First-principles data

Formula; Symmetry; Method; Volume [Å³ per atom]; measured
Mg2Ga2Al3; C2/m; PBEsol; 18.2; -
Ba8Cu5AuZn2; #42; PBEsol; 32.1; -
Zr4TaNbSi4; #83; SevenNet-l3i5 (machine-learned potential); 17.8; -
MnAl6Si2; P-62m; r²SCAN; 15.1; -
ScRhCuAl; #216; SevenNet-0 (machine-learned potential); 15.1; -
Ba2Ca2Bi2S; #69; PBEsol; 35.3; -
LuCuC; #131; HSE06; 15.1; -
LiAlTe2; #122; PET-MAD-S 1.6+D3(BJ) (machine-learned potential); 29.3; -
RhAg5Au3; #44; PBEsol; 16.5; -
Zn7S3TeSe3; #8; PBEsol; 21.7; -
Cd6ZnHgS6Te2; #1; HSE06; 27.1; -
Ca2PdPtIn; #5; BEEF-vdW; 23.9; -
AgInTeSe; #7; r²SCAN; 31.0; -
Ti6N5; #12; r2SCAN+D3(BJ)-ATM; 10.2; -
Pd6Pt2ZnCd3; #107; r2SCAN+SOC; 15.7; -
Zn4SnSi3P8; #5; PBEsol; 19.6; -
Mo2Co3Rh3; #6; MACE-MPA-0 (machine-learned potential); 13.1; -
VMoNi8; #83; HSE06; 11.0; -
CsRbTe; #129; r²SCAN; 56.0; -
LaPrNi4In2; #12; MACE-MPA-0 (machine-learned potential); 19.4; -
black phosphorus (P); -; r2SCAN+rVV10; 19.7; volume 19.03 Å³/atom (293 K, diffraction)
Zr3RhN; #63; PET-MAD-S 1.6 (machine-learned potential); 16.8; -
HfCoSi2; #63; PET-OMat-S (machine-learned potential); 14.5; -
BaSrO2; P4/mmm; LDA; 18.4; -